| compound | space group | case | theory | cell volume per atom [A^3/atom] | expt. |
|---|---|---|---|---|---|
| alpha-LiAlO2 | R-3m | -1.2% biaxial strain in the (0001) plane | SevenNet-l3i5 (machine-learned potential) | 8.1 | unstrained LiAlO2 (P41212): volume = 10.52 Å³/atom (diffraction) |
| Ga4TeSe2S | P3m1 | (0001)-plane biaxial strain: -4.5% | PBE+D3(BJ) | 23.5 | - |
| zinc-blende scandium monophosphide | - | - | DFT (LDA) | 24.6 | ScP (Fm-3m): volume = 18.74 Å³/atom (diffraction) |
| Pd2InBi | Pmn21 | - | DFT-PBEsol | 19.5 | - |
| LiCdPO4 | Pnma | - | DFT-PBEsol | 11.6 | LiCdPO4 (Pna21): volume = 11.54 Å³/atom (diffraction) |
| NiCu | P-6m2 | - | MEAM (force field) | 11.4 | - |
| BaCaHf2O6 | Pmm2 | - | CHGNet 0.3.0 (machine-learned potential) | 14.5 | - |
| TaNbSe5 | Amm2 | - | DFT-PBE | 28.9 | - |
| K2Au4CdS4 | Ibam | (010)-plane biaxial strain: +1.5% | DFT-PBE | 26.3 | unstrained K2Au4CdS4 (Ibam): volume = 24.60 Å³/atom (diffraction) |
| CrNbCN | R3m | - | DFT-PBEsol | 9.7 | - |
| Co3Cu | P-6m2 | - | EAM (force field) | 11.3 | - |
| cinnabar-type cadmium(II) telluride | - | - | PET-OMat-S (machine-learned potential) | 32.3 | CdTe (F-43m): volume = 34.01 Å³/atom (diffraction) |